Computed values

1. MoReS<sub>2</sub>Te<sub>2</sub> (space group #44), +3% biaxial strain parallel to (001), zero out-of-plane strain: GGA-PBE strain energy E<sub>s</sub> 15.43 meV per atom, mean in-plane normal stress in the tension-positive convention 3.438 GPa
2. InB<sub>7</sub>N<sub>8</sub> (space group #35), at 2 GPa: r2SCAN+rVV10 effective mass of electrons 0.79 m0
3. rock-salt TiC, -2% axial strain in the [001] direction: GGA-PBEsol (remark: without LO-TO splitting) highest phonon wavenumber at q = 0 (without LO–TO splitting) 597 cm^-1
4. ordered Ti<sub>1.5</sub>Zr<sub>0.5</sub>NbN<sub>3</sub> (space group #156), at 4 GPa: r²SCAN DOS near E<sub>F</sub> (about ±0.4 eV) 0.413 states/eV per atom
5. Na3Y3Se5S (space group Cm), at 1 GPa: r²SCAN calculated band gap 2.29 eV
6. GaB<sub>3</sub>SbAs<sub>3</sub> (space group #160): PBE+D3 (remark: doubtful: it includes the strain energy of another functional's geometry) heat of formation 0.20 eV atom⁻¹
7. Ti<sub>3</sub>Zn<sub>5</sub> (space group #123): GGA-PBE (remark: doubtful) magnetic moment 0.05 μB/atom
8. In<sub>3</sub>N<sub>2</sub>P (space group #156): PET-OMat-S (machine-learned potential) V/N 19.2 Å^3/atom
9. ZrVSe4 (space group Pc), +1.6% biaxial strain in the (001) plane, other dimensions held: DFT-LDA DOS near E<sub>F</sub> (about ±0.4 eV) 0.388 states/eV per atom, near-E<sub>F</sub> spin polarization 72.21 %, highest spin magnetic moment among all atomic sites 1.507 μB, strain energy E<sub>s</sub> 5.812 meV per atom, mean in-plane normal stress in the tension-positive convention 2.703 GPa
10. zinc-blende Si<sub>0.5</sub>Ge<sub>0.5</sub> (space group #216), +0.8% (110) biaxial strain: PET-MAD-S 1.6 (machine-learned potential) strain energy E<sub>s</sub> 1.329 meV per atom, mean in-plane normal stress in the tension-positive convention 1.275 GPa
11. AgAu<sub>2</sub> (space group #71), -4.5% biaxial strain parallel to (001), zero out-of-plane strain: GGA-PBEsol DOS near E<sub>F</sub> (about ±0.2 eV) 0.262 states/eV per atom, avg. Fermi velocity v<sub>F</sub> 12.14 10⁵ m/s, strain energy E<sub>s</sub> 88.23 meV per atom, mean in-plane normal stress in the tension-positive convention -21.13 GPa
12. Ge<sub>2</sub>OF<sub>5</sub> (space group #12): GGA-PBEsol heat of formation -2.21 eV atom⁻¹
13. AlMoN2 (space group P-3m1): PET-MAD-S 1.6 (machine-learned potential) V/N 9.1 Å^3/atom
14. pyrochlore Y<sub>2</sub>Mn<sub>2</sub>O<sub>7</sub>, FM spin arrangement: HSE magnetic moment 0.55 μB/atom [experimental value: Y2Mn2O7 (Fd-3m): saturation moment per atom 0.4818 μB (powder, 5 K, magnetization versus field)]
15. As<sub>2</sub>S<sub>3</sub>, sheet, uniaxially strained in-plane by +2%, normal to a shortest lattice vector: SCAN calculated direct gap E<sub>g</sub>,dir 2.411 eV
16. ordered Ta<sub>0.25</sub>Nb<sub>0.75</sub>N (space group #5), shear strain of +2.25% between the [100] and [001] directions: HSE calculated band gap 0.89 eV
17. ordered InCl<sub>0.5</sub>I<sub>0.5</sub> (space group #38), +1.2% (001) biaxial strain: HSE calculated direct gap E<sub>g</sub>,dir 1.764 eV
18. Mn<sub>3</sub>Se<sub>2</sub> (space group #99), shear strain of +4.5% between the [100] and [001] directions: GGA-PBE calculated band gap 0.00 eV
19. Sm<sub>3</sub>Ni<sub>7</sub>As<sub>2</sub>P<sub>2</sub> (space group #12): GGA-PBE heat of formation -0.77 eV atom⁻¹
20. Cs<sub>2</sub>CdSnBr<sub>5</sub>Cl (space group #38): GGA-PBEsol effective mass of electrons 0.28 m0
21. KScSn<sub>2</sub>O<sub>6</sub> (space group #123): GGA-PBE effective mass of electrons 0.21 m0
22. Ba2ZrPbO6 (space group P4/mmm), +1.2% biaxial strain in the (001) plane: GGA-PBEsol (remark: doubtful) m<sub>h</sub>* (harmonic average over directions) 0.857 m0
23. ordered ZnSe<sub>0.75</sub>S<sub>0.25</sub> (space group #215): HSE calculated band gap 2.67 eV
24. SnSi<sub>5</sub>C<sub>3</sub>Ge<sub>3</sub> (space group #156): PET-OMat-S (machine-learned potential) (remark: without LO-TO splitting) highest phonon wavenumber at q = 0 (without LO–TO splitting) 792 cm^-1
25. Cr<sub>2</sub>SbTe<sub>2</sub> (space group #194): rev-vdW-DF2 heat of formation -0.04 eV atom⁻¹
26. scheelite-type ZrGeO<sub>4</sub>, +2.4% (110) biaxial strain: rigid-ion Morse (force field) strain energy E<sub>s</sub> 14.68 meV per atom, mean in-plane normal stress in the tension-positive convention 9.022 GPa
27. La<sub>2</sub>S<sub>2</sub>Te (space group #164): GGA-PBE density ρ 5.121 g/cm^3, mean NN distance 2.959 Å, cell length a 4.740 Å, cell length c 7.826 Å, mean distance between the lanthanum site and the 4 closest atoms 2.852 Å
28. MnFe3 (space group C2/m): DFT-LDA shortest interatomic distance involving Fe 2.391 Å
29. IrCuAl (space group #47): MACE-MPA-0 (machine-learned potential) (remark: without LO-TO splitting) highest phonon wavenumber at q = 0 (without LO–TO splitting) 340 cm^-1
30. beta-cristobalite SiO<sub>2</sub> (space group #122): PBE+D3(BJ) calculated direct gap E<sub>g</sub>,dir 5.929 eV [experimental value: SiO2 (P42/mnm): optical gap 8.75 eV (single crystal, 290 K, optical absorption threshold)]
31. ordered Ca<sub>3</sub>Sn<sub>0.5</sub>Ge<sub>0.5</sub>O (space group #123), +2.4% (001) biaxial strain: GGA-PBEsol lattice strain perpendicular to the (001) planes -1.052 %
32. ordered Mg<sub>0.75</sub>Zn<sub>0.25</sub>O (space group #123), -3% axial strain in the [001] direction: GGA-PBEsol V/N 9.3 Å^3/atom